Q: What does HSE06 give for rhombohedral YZnAsO (R-3m, #166) (in the unit cell of YZnPO)?
A: The computed smallest direct gap is 1.640 eV.
In experiments on unstrained YZnAsO (P4/nmm), the band gap is 1.9 eV (optical).

Q: What does r2SCAN+rVV10 give for SeS (P1) (remark: doubtful: it relaxed to a cell whose proportions differ from the given one's by over 8%)?
A: The computed smallest direct gap is 1.827 eV.